formula & space group & functional & result & measured \\
\hline
ordered H$_{2}$Mg$_{0.5}$Zn$_{0.5}$O$_{2}$ & No. 12 & PBE+D3(BJ) & arithmetic mean of the Voigt and Reuss shear moduli 39.37 GPa; VRH Young's modulus 96.65 GPa; Poisson's ratio from the Hill-averaged bulk and shear moduli 0.227 & - \\
GaScO$_{3}$ & No. 155 & MACE-MPA-0 (machine-learned potential) & arithmetic mean of the Voigt and Reuss shear moduli 76.42 GPa; VRH Young's modulus 200.4 GPa; C11 304.9 GPa; C12 140.8 GPa; C13 112.0 GPa; C33 264.7 GPa & - \\
ordered Ta$_{0.5}$Nb$_{0.5}$P & No. 5 & PET-OMat-S (machine-learned potential) & arithmetic mean of the Voigt and Reuss shear moduli 111.7 GPa; VRH Young's modulus 282.0 GPa; Poisson's ratio from the Hill-averaged bulk and shear moduli 0.262; v$_{L}$ (polycrystal) 6.312 km s⁻¹; aggregate shear-wave velocity V$_{S}$ 3.585 km s⁻¹; θ$_{D}$ from elastic constants 470.6 K & - \\
Si-I & - & PBE & arithmetic mean of the Voigt and Reuss shear moduli 61.93 GPa; VRH Young's modulus 150.8 GPa; C11 151.7 GPa; C12 57.43 GPa; C44 74.36 GPa & shear modulus = 64 GPa (300 K), Young's modulus = 160 GPa (300 K, nominal value), C11 = 165.7 GPa (diamond cubic, single crystal, 300 K, picosecond acoustics phonon imaging), C12 = 65.2 GPa (single crystal, 300 K), C44 = 79 GPa (298 K) \\